Simulation summary

[Stillinger-Weber (force field)] wurtzite zinc sulfide (space group #186): volume = 20 Å^3/atom [expt.: volume = 19.81 Å³/atom (diffraction)]
[r2SCAN+SOC] intermetallic LaPtPdIn (space group #186): volume = 22 Å^3/atom